Computed values

| formula | symmetry | functional | remark | formation energy [eV atom⁻¹] | expt. |
|---|---|---|---|---|---|
| IrPt2NiSi4 | Pm | DFT (r2SCAN) | doubtful: it includes the strain energy of another functional's geometry | -0.66 | - |
| Li$_{2}$TaVO$_{6}$ | P4/m | DFT (PBE) | - | -2.38 | - |
| CuPt-ordered InAs$_{0.5}$Sb$_{0.5}$ | - | TPSS | doubtful: it includes the strain energy of another functional's geometry | -0.11 | - |
| B2 RuTi | - | DFT-LDA | - | -0.78 | formation enthalpy = -154 kJ/mol, or -0.798 eV per atom (by calorimetry) |
| AlSi2Se6 | C222 | DFT (PBEsol) | - | -0.18 | - |
| ordered Mg$_{0.375}$Zn$_{0.625}$O | Pm | DFT (r2SCAN) | doubtful: it includes the strain energy of another functional's geometry | -2.10 | - |
| NbTi$_{2}$Si$_{6}$ | C222 | DFT (PBE) | - | -0.56 | - |
| T2-Ta5B2Si | I4/mcm | WC | doubtful: it includes the strain energy of another functional's geometry | -0.70 | - |
| K$_{2}$AuScCl$_{6}$ | Fm$\bar{3}$m | DFT (PBEsol) | - | -1.62 | - |
| ordered Ga$_{0.625}$Sc$_{0.375}$N | P3m1 | DFT (PBE) | - | -0.83 | - |
| RbLaSn$_{2}$O$_{6}$ | I$\bar{4}$2m | DFT (PBE) | - | -2.01 | - |
| HfTi$_{2}$NbN$_{4}$ | P4mm | PET-MAD-S 1.6 (machine-learned potential) | - | -1.75 | - |
| NbCo$_{2}$Al | P4/mmm | DFT (r2SCAN) | - | -0.27 | - |
| lithium tetraiodoindate | P$\bar{3}$m1 | PBE+D3(BJ) | - | -0.86 | - |
| Eu$_{4}$PdZn$_{12}$ | Im$\bar{3}$m | PBE+U | - | -0.19 | - |
| ordered In$_{0.5}$Ga$_{0.5}$As$_{0.75}$Sb$_{0.25}$ | P3m1 | vdW-DF-cx | - | -0.15 | - |
| RuCoNiSi$_{6}$ | P3m1 | DFT (PBE) | - | -0.38 | - |
| ScAl$_{2}$BN$_{4}$ | Cm | PET-MAD-S 1.6+D3(BJ) (machine-learned potential) | - | -1.42 | - |
| NbW$_{2}$MoS$_{8}$ | P$\bar{6}$m2 | DFT-LDA | doubtful: it includes the strain energy of another functional's geometry | -1.09 | - |
| CuPt-ordered InP$_{0.5}$As$_{0.5}$ | - | PET-OMat-S+D3(BJ) (machine-learned potential) | - | -0.17 | - |
| PdNiSi$_{4}$ | R$\bar{3}$m | DFT (PBE) | - | -0.22 | - |
| Pd12Sn3Sb | Pmm2 | DFT (r2SCAN) | - | -0.46 | - |
| ordered Ca$_{0.5}$Sr$_{0.5}$TiO$_{3}$ | Pmm2 | DFT (PBE) | doubtful | -3.12 | - |
| CuZn | P4/mmm | DFT-LDA | - | -0.11 | CuZn (Pm-3m): formation enthalpy = -23.9 kJ/mol, or -0.124 eV/atom |
| Mn$_{2}$CoNi | Pmmm | AM05 | doubtful: it includes the strain energy of another functional's geometry | -0.03 | - |
| AuYSe$_{2}$ | P3m1 | DFT (PBEsol) | - | -1.00 | - |
| CuSe | F-43m | DFT (r2SCAN) | - | -0.19 | CuSe (α, P63/mmc): formation enthalpy = -0.205 eV/atom (298.15 K, direct synthesis calorimetry) |
| MoSiC$_{2}$ | R3m | DFT (PBEsol) | - | 0.28 | - |
| Au$_{7}$Pd$_{3}$Sn$_{2}$Bi$_{3}$ | P3m1 | rev-vdW-DF2 | doubtful: it includes the strain energy of another functional's geometry | -0.06 | - |
| ScNb3Al12 | P4mm | MACE-MPA-0 (machine-learned potential) | - | -0.36 | - |
| IrCuAl$_{4}$ | P4/mmm | PET-OMAD-S (machine-learned potential) | - | -0.35 | - |
| lead iron tantalate | P4/mmm | DFT (PBE) | - | -1.85 | - |